Calculated properties

In experiments on Ba2BiTaO6 (R-3), the band gap is 3.2 eV (film, 40 nm, optical absorption). At the r²SCAN level, Ba2BiTaO6 (R-3) shows a theoretical band gap of 2.91 eV.
Experiment gives RbVO3 (Pbcm) a band gap of 3.1 eV (powder, 295 K, diffuse reflectance). At the r²SCAN level, RbVO3 (Pbcm, No. 57) shows a theoretical band gap of 3.45 eV.
At the r2SCAN+U level, NiIrF6 (R-3, No. 148) shows a theoretical band gap of 0.54 eV.
At the r²SCAN level, InF2 (C2/c, No. 15) shows a theoretical band gap of 1.37 eV.